Calculated properties

According to GGA-PBE, ThB6 in Pm-3m has a mean atomic volume of 9.9 Å³ per atom. Experiment gives it a volume of 9.94 Å³/atom (diffraction).
According to r²SCAN, SrMgSnS₄ in I-4 has a mean atomic volume of 25.9 Å³ per atom.